Calculated properties

Ca4OF6 (P4_2/nmc) / r2SCAN / calculated electronic band gap: 5.4 eV
SrNb2O6 (Pm-3) / HSE06 / calculated electronic band gap: 2.9 eV; vs expt.: SrNb2O6 (P21/c): band gap 4.18 eV (powder, UV-vis diffuse reflectance absorption edge)
Ag2InAlSe4 (I-4) / HSE06 / calculated electronic band gap: 1.6 eV
FeSi15(CN2)8N16 (P1) / r2SCAN0 / calculated electronic band gap: 1.9 eV
HgGeSe (Imm2) / HSE06 / calculated electronic band gap: 0.0 eV
Li3PS4 (I-42m) / HSE06 / calculated electronic band gap: 4.0 eV
Ca2Pd3Al (R-3m) / r2SCAN+rVV10 / calculated electronic band gap: 0.0 eV
La2SbH3 (P-3m1) / HSEsol / calculated electronic band gap: 1.1 eV
CaAcHg2 (Fm-3m) / r2SCAN / calculated electronic band gap: 0.0 eV
Cu2ZnGeSeS3 (Cm) / HSE06 / calculated electronic band gap: 1.4 eV
Cu9Al27As18Se17S (Pmm2) / r2SCANh / calculated electronic band gap: 2.0 eV
Sm3TmO6 (Ia-3) / HSE06 (remark: 4f levels left out) / calculated electronic band gap: 5.1 eV